DFT results

Experiment gives VO2 (monoclinic M1, P21/c) a bulk modulus of 194 GPa (single crystal, 300 K, single-crystal XRD equation of state). rutile vanadium(IV) oxide was studied in r²SCAN+U, where its bulk elastic modulus equals 264 GPa.
Within DFT-r2SCAN, TaTi2Ge2 (#127) is found to have a bulk elastic modulus of 163 GPa.
Ti2MoRu (P4/mmm) was studied in DFT-r2SCAN, where its bulk elastic modulus equals 204 GPa.
Ca3TeS2 (#164) was studied in r²SCAN+rVV10, where its bulk elastic modulus equals 54 GPa.